{"compound": "MgCd3O4", "space_group": "P-43m", "method": "PBEsol", "volume [Å³ per atom]": 14.9}
{"compound": "Rb6OPo2", "space_group": "P-3m1", "method": "PBEsol", "volume [Å³ per atom]": 37.9}
{"compound": "delafossite ScCuO2", "space_group": "R-3m", "system": "-1.2% uniaxial deformation along [0001]", "method": "vdW-DF-cx", "volume [Å³ per atom]": 12.7, "lab value": "unstrained ScCuO2 (R-3m): volume 12.75 Å³/atom (diffraction)"}
{"compound": "MgHgPb2As3P", "space_group": "P1", "method": "HSE06", "volume [Å³ per atom]": 28.8}
{"compound": "In2Ga4AlP7", "space_group": "Imm2", "system": "-2% uniaxial deformation along [100]", "method": "GFN1-xTB (tight binding)", "volume [Å³ per atom]": 22.9}
{"compound": "SnGe3Si6", "space_group": "Imm2", "system": "+3% biaxial strain in the (100) plane", "method": "r2SCAN+rVV10", "volume [Å³ per atom]": 23.0}
{"compound": "WAu5", "space_group": "Cmmm", "method": "PBEsol", "volume [Å³ per atom]": 16.8}
{"compound": "Ti7In", "space_group": "Fm-3m", "method": "PET-MAD-S 1.6 (machine-learned potential)", "volume [Å³ per atom]": 17.6}
{"compound": "RbKNaSb", "space_group": "P63mc", "method": "r2SCAN0", "volume [Å³ per atom]": 39.2}
{"compound": "CaNiAg", "space_group": "Imma", "method": "MACE-MPA-0 (machine-learned potential)", "volume [Å³ per atom]": 19.0}
{"compound": "TiAu2", "space_group": "I4/mmm", "method": "MACE-MPA-0 (machine-learned potential)", "volume [Å³ per atom]": 17.2, "lab value": "volume 16.74 Å³/atom (diffraction)"}
{"compound": "IrAg2Cu3", "space_group": "P2/m", "method": "BLYP", "volume [Å³ per atom]": 15.1}